First-principles data

Calculations on HgO (space group P3221) (-0.75% biaxial strain in the (0001) plane) with PBE+D3(BJ) yield a lattice constant a of 3.622 Å, a lattice constant c of 8.861 Å, a density of 10.72 g/cm³, a mean distance to the nearest neighbour of 2.073 Å, a shortest distance from O to its first shell of neighbours of 2.073 Å and a longest distance from O to its first shell of neighbours of 2.073 Å. Experiment gives unstrained HgO (P3121) a = 3.577, c = 8.681 Å (diffraction). Experiment gives unstrained HgO (trigonal, P3121) a density of 11.14 g/cm³.
With DFT-r2SCAN, we obtain for cubic Laves phase NaPt2 (remark: without LO-TO splitting) a highest zone-center phonon of 238 cm⁻¹.